Computed values

[PBE] HfZrAs₂Br₂, sheet: vacuum work function = 4.9 eV
[LDA] SnPbSiO₆ [P2, no. 3]: average of the 4 shortest interatomic distances from the Pb site = 2.023 Å
[PBEsol] gamma-LiAlO₂, +1.6% biaxial strain in the (001) plane, other dimensions held: calculated smallest direct gap = 4.460 eV
[revPBE] Ru-Co-Sn-Al compound RuCoSnAl [P4mm, no. 99], on the lattice of RuCoGaAl: N(E) within ~0.2 eV of E_F = 0.383 states/eV per atom, mean carrier speed at the Fermi energy = 3.652 10⁵ m/s, DOS spin polarization near E_F = -3.79 %, largest single-site spin moment (m_max) = 0.262 Bohr magnetons
[LDA] magnesium zinc selenide (MgZnSe₂) [P3m1, no. 156], P3m1 order with 38% unlike pairs: lattice constant a = 4.039 Å, cell parameter along the c axis = 26.63 Å, crystallographic density D_x = 4.373 g/cm³, mean distance to the closest neighbouring atom = 2.453 Å
[HSE06@PBE] cubic BaSnO₃, +0.5% uniaxial strain along [001]: calculated smallest direct gap = 2.907 eV [lab value: unstrained BaSnO3 (cubic perovskite, Pm-3m): smallest direct gap 3.1 eV (single crystal, optical transmission)]
[PBEsol] SnSiS₄ [C2, no. 5]: crystallographic density D_x = 2.856 g/cm³, mean distance to the closest neighbouring atom = 2.200 Å, lattice constant a = 5.609 Å, lattice constant b = 11.09 Å, cell parameter along the c axis = 10.30 Å, conventional unit cell angle β = 92.85 °
[SCAN] Ni [Im-3m]: net spin moment = 0.6 Bohr magnetons per atom [lab value: Ni (bcc, Im-3m): saturation moment per atom 0.52 μB (film under 3.5 nm thick on GaAs(001))]
[PBE] TiSe2O6 [P21/c], -1.5% biaxial strain in the (100) plane: average volume per atom = 15 Å³ per atom [lab value: unstrained TiSe2O6 (P21/c): volume 13.75 Å³/atom (diffraction)]
[HSE06@PBE] molybdenum tungsten oxide (MoWO₆) [P4mm, no. 99], +3% uniaxial strain along [100], other dimensions held: calculated smallest direct gap = 1.772 eV
[r2SCAN] spinel CoNi2S4 [Fd-3m]: N(E) within ~0.4 eV of E_F = 0.479 states/eV per atom
[GW (G₀W₀@PBE)] tin platinum sulfide (SnPtS₄) [P3̄m1, no. 164], +0.75% biaxial strain in the (0001) plane: calculated smallest direct gap = 1.827 eV
[MACE-MPA-0 (machine-learned potential)] Pb8S3Se5 [Pmmm]: average volume per atom = 29 Å³ per atom
[PBE0@PBE] barium bismuth tantalum oxide (Ba₂BiTaO₆) [R3̄, no. 148], +3% biaxial strain in the (10-10) plane: calculated VBM–CBM gap = 4.2 eV [lab value: Ba2BiTaO6 (R-3): band gap 3.2 eV (film, 40 nm, optical absorption)]
[PBEsol] tantalum tin sulfide (Ta₃SnS₈), sheet: vacuum work function = 5.2 eV
[HSE06] NbSSe [P6₃mc, no. 186]: calculated VBM–CBM gap = 0.0 eV
[PBEsol] GePH6F, sheet (remark: doubtful): calculated VBM–CBM gap = 4.2 eV
[PBE] Ge₃Sn [P6₃mc, no. 186] (remark: doubtful): N(E) within ~0.2 eV of E_F = 0.062 states/eV per atom
[PBE] molybdenum nickel silicide (MoNiSi) [F4̄3m, no. 216]: average volume per atom = 15 Å³ per atom
[r²SCAN+rVV10] AlB₃N₄ [Imm2, no. 44] (remark: doubtful: it includes the strain energy of another functional's geometry): formation energy from the elements = -1.0 eV/atom
[MACE-MPA-0 (machine-learned potential)] WC-type NbN, +1% uniaxial strain along [0001]: E_strain = 2.200 meV atom⁻¹, σ_uniaxial (tensile > 0) = 6.453 GPa
[PBEsol] magnesium cadmium oxide (MgCd₆O₇) [C2/m, no. 12]: crystallographic density D_x = 7.664 g/cm³, mean distance to the closest neighbouring atom = 2.279 Å, lattice constant a = 14.33 Å, lattice constant b = 3.272 Å, cell parameter along the c axis = 8.075 Å, conventional unit cell angle β = 111.9 °
[MACE-MPA-0 (machine-learned potential)] Pd-Ni compound PdNi [C2/m, no. 12]: VRH shear modulus G = 58.95 GPa, modulus of elasticity (Hill average) = 158.6 GPa, ν_H = 0.345, longitudinal wave speed c_L in a polycrystal = 4.918 km s⁻¹, speed of sound (shear waves, polycrystal) = 2.390 km s⁻¹, Debye temperature from elastic wave velocities = 337.6 K
[r2SCAN] D03 Fe₃Ga: average volume per atom = 12 Å³ per atom [lab value: Fe3Ga (Pm-3m): volume 12.45 Å³/atom (diffraction)]